According to r²SCAN, harmonic, Ta$_3$AsTe$_3$ (space group P6$_3$/m) (element: Te) has a lowest optical phonon at Γ (negative if imaginary) by r2SCAN of 48 cm⁻¹, a highest phonon at Γ without the LO shift by r2SCAN of 238 cm⁻¹, a lowest phonon among the waves that double the cell (negative if imaginary) by r2SCAN of 26 cm⁻¹, a most imaginary phonon (negative, or 0 if there is none) by r2SCAN of 0 cm⁻¹, a top of the phonon spectrum by r2SCAN of 258 cm⁻¹ and a mean phonon frequency by r2SCAN of 140 cm⁻¹. At the r²SCAN, harmonic level, lead sulfate (space group Cmcm) (element: Pb) shows a lowest optical phonon at Γ (negative if imaginary) by r2SCAN of 10 cm⁻¹, a highest phonon at Γ without the LO shift by r2SCAN of 1105 cm⁻¹, a lowest phonon among the waves that double the cell (negative if imaginary) by r2SCAN of 13 cm⁻¹, a most imaginary phonon (negative, or 0 if there is none) by r2SCAN of 0 cm⁻¹, a top of the phonon spectrum by r2SCAN of 1195 cm⁻¹ and a mean phonon frequency by r2SCAN of 437 cm⁻¹. In experiments on PbSO4 (Pnma), the highest zone-centre phonon is 1157 cm⁻¹ (Raman). At the r²SCAN+rVV10, harmonic level, Cs3BaSbTe (space group P-6m2) (element: Ba) shows a lowest optical phonon at Γ (negative if imaginary) by r2SCAN of -19 cm⁻¹, a highest phonon at Γ without the LO shift by r2SCAN of 108 cm⁻¹, a lowest phonon among the waves that double the cell (negative if imaginary) by r2SCAN of -26 cm⁻¹, a most imaginary phonon (negative, or 0 if there is none) by r2SCAN of -26 cm⁻¹ and a top of the phonon spectrum by r2SCAN of 124 cm⁻¹. At the r²SCAN, harmonic level, La$_2$Lu$_3$Pd$_2$Ag$_2$ (space group I4/mmm) (element: La) shows a lowest optical phonon at Γ (negative if imaginary) by r2SCAN of 29 cm⁻¹, a highest phonon at Γ without the LO shift by r2SCAN of 135 cm⁻¹, a lowest phonon among the waves that double the cell (negative if imaginary) by r2SCAN of 14 cm⁻¹, a most imaginary phonon (negative, or 0 if there is none) by r2SCAN of 0 cm⁻¹, a top of the phonon spectrum by r2SCAN of 136 cm⁻¹ and a mean phonon frequency by r2SCAN of 79 cm⁻¹. According to r²SCAN, harmonic, cesium magnesium bromide (space group P6$_3$/mmc) has a lowest optical phonon at Γ (negative if imaginary) by r2SCAN of 32 cm⁻¹, a highest phonon at Γ without the LO shift by r2SCAN of 326 cm⁻¹, a lowest phonon among the waves that double the cell (negative if imaginary) by r2SCAN of 13 cm⁻¹, a most imaginary phonon (negative, or 0 if there is none) by r2SCAN of 0 cm⁻¹, a top of the phonon spectrum by r2SCAN of 326 cm⁻¹ and a mean phonon frequency by r2SCAN of 109 cm⁻¹. According to r²SCAN, harmonic, MgPt (space group P4/mmm) has a lowest optical phonon at Γ (negative if imaginary) by r2SCAN of 240 cm⁻¹, a highest phonon at Γ without the LO shift by r2SCAN of 270 cm⁻¹, a lowest phonon among the waves that double the cell (negative if imaginary) by r2SCAN of 53 cm⁻¹, a most imaginary phonon (negative, or 0 if there is none) by r2SCAN of 0 cm⁻¹, a top of the phonon spectrum by r2SCAN of 369 cm⁻¹ and a mean phonon frequency by r2SCAN of 188 cm⁻¹. According to r²SCAN+rVV10, harmonic, K6CaTeSe3 (space group P63mc) (element: K) has a lowest optical phonon at Γ (negative if imaginary) by r2SCAN of 44 cm⁻¹, a highest phonon at Γ without the LO shift by r2SCAN of 248 cm⁻¹, a lowest phonon among the waves that double the cell (negative if imaginary) by r2SCAN of 25 cm⁻¹, a most imaginary phonon (negative, or 0 if there is none) by r2SCAN of 0 cm⁻¹, a top of the phonon spectrum by r2SCAN of 258 cm⁻¹ and a mean phonon frequency by r2SCAN of 108 cm⁻¹. According to r²SCAN, harmonic, LiCa$_2$Pd$_2$ (space group Immm) (element: Li) has a lowest optical phonon at Γ (negative if imaginary) by r2SCAN of 98 cm⁻¹, a highest phonon at Γ without the LO shift by r2SCAN of 386 cm⁻¹, a lowest phonon among the waves that double the cell (negative if imaginary) by r2SCAN of 57 cm⁻¹, a most imaginary phonon (negative, or 0 if there is none) by r2SCAN of 0 cm⁻¹, a top of the phonon spectrum by r2SCAN of 394 cm⁻¹ and a mean phonon frequency by r2SCAN of 163 cm⁻¹. According to r²SCAN+rVV10, harmonic, tellurium dioxide (space group P2$_1$2$_1$2$_1$) has a lowest optical phonon at Γ (negative if imaginary) by r2SCAN of 56 cm⁻¹, a highest phonon at Γ without the LO shift by r2SCAN of 812 cm⁻¹, a top of the phonon spectrum by r2SCAN of 818 cm⁻¹, a mean phonon frequency by r2SCAN of 336 cm⁻¹, a ratio of the lowest phonon gap's upper edge to its lower (1 if there is no gap) by r2SCAN of 1.15 and a zero-point energy by r2SCAN of 62.5 meV per atom. Experimentally, TeO2 (P41212) has a highest zone-centre phonon of 786 cm⁻¹ (at 85 K, by Raman scattering, on a single crystal). According to r²SCAN, harmonic, YRh$_2$Zn$_3$ (space group Cmmm) (element: Y) has a lowest optical phonon at Γ (negative if imaginary) by r2SCAN of -24 cm⁻¹, a highest phonon at Γ without the LO shift by r2SCAN of 287 cm⁻¹, a lowest phonon among the waves that double the cell (negative if imaginary) by r2SCAN of -44 cm⁻¹, a most imaginary phonon (negative, or 0 if there is none) by r2SCAN of -44 cm⁻¹ and a top of the phonon spectrum by r2SCAN of 311 cm⁻¹. At the r²SCAN, harmonic level, ZrV$_2$H$_3$ (space group R$\bar{3}$m) (element: H) shows a lowest optical phonon at Γ (negative if imaginary) by r2SCAN of 150 cm⁻¹, a highest phonon at Γ without the LO shift by r2SCAN of 1588 cm⁻¹, a lowest phonon among the waves that double the cell (negative if imaginary) by r2SCAN of 109 cm⁻¹, a most imaginary phonon (negative, or 0 if there is none) by r2SCAN of 0 cm⁻¹, a top of the phonon spectrum by r2SCAN of 1589 cm⁻¹ and a mean phonon frequency by r2SCAN of 774 cm⁻¹. At the r²SCAN+rVV10, harmonic level, PrPt4B (space group P6/mmm) shows a lowest optical phonon at Γ (negative if imaginary) by r2SCAN of 54 cm⁻¹, a highest phonon at Γ without the LO shift by r2SCAN of 573 cm⁻¹, a lowest phonon among the waves that double the cell (negative if imaginary) by r2SCAN of 33 cm⁻¹, a most imaginary phonon (negative, or 0 if there is none) by r2SCAN of 0 cm⁻¹, a top of the phonon spectrum by r2SCAN of 580 cm⁻¹ and a mean phonon frequency by r2SCAN of 174 cm⁻¹.